Q: What does AM05 give for ZrMoSn2S8 (C2/m) (remark: doubtful: it includes the strain energy of another functional's geometry)?
A: The formation energy from the elements is -0.7 eV atom⁻¹.

Q: What does GGA-PBEsol give for GaMoTi4 (P4/mcc)?
A: The c33 is 206.2 GPa, the c44 is 48.63 GPa, the Poisson's ratio (Hill) is 0.377, the longitudinal wave velocity of the polycrystalline aggregate is 5.466 km/s, the transverse elastic wave velocity in the polycrystal is 2.426 km/s and the ΘD (elastic) is 320.0 K.

Task: estimate the evGW0@PBEsol result for ordered SnSe0.5Te0.5 (Pmn21).
Answer: computed E_gap 0.7 eV

Q: What does r2SCAN+SOC give for CaCrH6 (R-3)?
A: The magnetic moment is 0.3 μ_B/atom.

Task: estimate the r2SCAN meta-GGA result for In2Ni2Eu (C2/m).
Answer: wavenumber of the lowest-lying optical phonon at the Brillouin zone centre (negative if imaginary) 78.05 cm^-1

Q: What does PET-MAD-S 1.6 (machine-learned potential) give for CsPbBr3 (P4/mbm) (+2.4% biaxial strain in the (001) plane)?
A: The mean atomic volume is 42 Å3/atom.
In experiments on unstrained CsPbBr3 (Pnma), the volume is 39.83 Å³/atom (diffraction).

Task: estimate the r2SCAN meta-GGA result for Ag2F3 (P4/mmm).
Answer: mean atomic volume 18 Å3/atom

Task: estimate the r2SCAN meta-GGA result for Ni2PdCu3Fe6 (P4/mmm).
Answer: magnetic moment 1.6 μ_B/atom